Experimentally, GaN (P63mc) has a band gap of 3.4 eV (2H). At the PBE0@PBE level, hexagonal gallium(III) nitride shows a calculated band gap of 3.86 eV.
At the HSE06+D3(BJ) level, trigonal Al3 As2 P1 (P3m1, trigonal) (-1% (10-10) biaxial strain) shows a calculated band gap of 1.98 eV.
According to PBEsol, rhombohedral C2 Ta1 Ti1 (R3m, rhombohedral) has a calculated band gap of 0.00 eV.
Experimentally, SnS (orthorhombic) has a band gap of 1.09 eV (indirect, bulk). According to PBEsol, NaCl-type tin(II) sulfide has a calculated band gap of 0.00 eV.
Experiment gives unstrained PbS (Fm-3m) a band gap of 0.42 eV (300 K). According to GW (G0W0@PBE), galena (lead(II) sulfide) (+1.5% (111) biaxial strain) has a calculated band gap of 0.61 eV.
In the lab, AgBr (Fm-3m) shows a band gap of 2.5 eV (powder, UV-vis diffuse reflectance). At the PBEsol level, rock-salt silver(I) bromide shows a calculated band gap of 0.50 eV.
Experimentally, CdSe (zincblende, F-43m) at ambient pressure has a band gap of 1.7 eV (300 K). At the PBE+D3 level, zinc-blende cadmium selenide (under 1.5 GPa) shows a calculated band gap of 0.62 eV.
At the r²SCAN level, rhombohedral C2 Ge1 Mo1 (R3m, rhombohedral) shows a calculated band gap of 0.00 eV.
In the lab, GeO2 (P42/mnm) shows an optical gap of 5.35 eV (rutile, direct-allowed transition). According to r²SCAN, rutile germania (starting from orthorhombic Pnnm) has a calculated band gap of 2.20 eV.
Measurements on unstrained Al4C3 (R-3m) find a band gap of 3.0 eV (approximate value). According to HSE06, rhombohedral Al4C3 (R-3m) (+1% biaxial strain in the (0001) plane) has a calculated band gap of 2.19 eV.
According to GLLB-SC, rhombohedral NaHF2 (sodium hydrogen difluoride) (R-3m, rhombohedral) (under 6 GPa) has a calculated band gap of 13.70 eV.
According to GW (G0W0@PBEsol), beta-strontium bromide has a calculated band gap of 6.25 eV.